First-principles data

We ran PBEsol on W2Nb (P-3m1) (on the lattice of W2Mo) and found that its density of states within about 0.2 eV of the Fermi energy is 0.436 states/eV per atom, its mean Fermi velocity ⟨vF⟩ is 8.335 10⁵ m/s, its Drude plasma energy ħω_p averaged over directions is 8.169 eV, its bare in-plane plasma frequency ωp,ab is 8.201 eV, its ħω_p,c is 8.105 eV and its ρ0λ averaged over transport directions is 7.487 10⁻¹⁶ Ω m².
We ran PBEsol on Pd (Fm-3m) (+1.2% uniaxial strain along [001]) and found that its density of states within about 0.2 eV of the Fermi energy is 2.128 states/eV per atom, its mean Fermi velocity ⟨vF⟩ is 2.995 10⁵ m/s, its Drude plasma energy ħω_p averaged over directions is 7.435 eV, its bare in-plane plasma frequency ωp,ab is 7.426 eV, its ħω_p,c is 7.453 eV and its ρ0λ averaged over transport directions is 4.079 10⁻¹⁶ Ω m². Experiment gives unstrained Pd (Fm-3m) a plasma energy of 5.67 eV (from infrared Drude fit, optical) and a plasma energy of 5.5 eV.
We ran r2SCAN on TiTaMoAl5 (P4/mmm) and found that its density of states within about 0.2 eV of the Fermi energy is 0.531 states/eV per atom.
When TaNbC (P3m1) is calculated with AM05+SOC, the density of states within about 0.2 eV of the Fermi energy is 0.296 states/eV per atom and the mean Fermi velocity ⟨vF⟩ is 3.146 10⁵ m/s.
When AuIn2Sn (P-6m2) is calculated with r²SCAN+SOC, the density of states within about 0.2 eV of the Fermi energy is 0.442 states/eV per atom.
We ran PW91 on Hf2TaC2N (P-3m1) and found that its density of states within about 0.2 eV of the Fermi energy is 0.248 states/eV per atom.
We ran LDA on Mo3Al (Pm-3m) (on the lattice of Mo3Ni) and found that its density of states within about 0.2 eV of the Fermi energy is 0.750 states/eV per atom and its mean Fermi velocity ⟨vF⟩ is 4.667 10⁵ m/s.
We ran r2SCAN on ScS (Fm-3m) (on the lattice of YS) and found that its density of states within about 0.2 eV of the Fermi energy is 0.679 states/eV per atom, its mean Fermi velocity ⟨vF⟩ is 6.005 10⁵ m/s, its Drude plasma energy ħω_p averaged over directions is 5.659 eV and its ρ0λ averaged over transport directions is 9.721 10⁻¹⁶ Ω m².
We ran r2SCAN on fcc aluminium (+2% uniaxial strain along [001], other dimensions held) and found that its density of states within about 0.2 eV of the Fermi energy is 0.369 states/eV per atom, its mean Fermi velocity ⟨vF⟩ is 15.01 10⁵ m/s, its Drude plasma energy ħω_p averaged over directions is 12.35 eV, its bare in-plane plasma frequency ωp,ab is 12.26 eV, its ħω_p,c is 12.53 eV and its ρ0λ averaged over transport directions is 5.358 10⁻¹⁶ Ω m². Measurements on unstrained Al (Fm-3m) find a plasma energy of 14.76 eV (Drude fit to measurements, epsilon infinity taken as 1), a plasma energy of 15 eV, a plasma energy of 15.1 eV (Drude plasma energy) and a product of resistivity and mean free path of 7.6 10⁻¹⁶ Ω m² (single crystal, by Fuchs' model, residual resistivity against thickness).
When HfWCN (P3m1) (on the lattice of NbWCN) is calculated with LDA, the density of states within about 0.2 eV of the Fermi energy is 0.332 states/eV per atom and the mean Fermi velocity ⟨vF⟩ is 3.852 10⁵ m/s.
When delta-titanium(III) nitride (-3.6% uniaxial strain along [110], other dimensions held) is calculated with r2SCAN, the density of states within about 0.2 eV of the Fermi energy is 0.389 states/eV per atom, the mean Fermi velocity ⟨vF⟩ is 7.474 10⁵ m/s, the Drude plasma energy ħω_p averaged over directions is 8.096 eV, the ρ0λ averaged over transport directions is 5.886 10⁻¹⁶ Ω m², the strain energy per atom is 22.68 meV atom⁻¹ and the stress along the uniaxial loading direction (positive for tension) is -22.36 GPa. In the lab, unstrained TiN (Fm-3m) shows a plasma energy of 7 eV.
When SnSi3 (P3m1) (on the lattice of GeSi3) is calculated with WC (remark: doubtful), the density of states within about 0.2 eV of the Fermi energy is 0.118 states/eV per atom.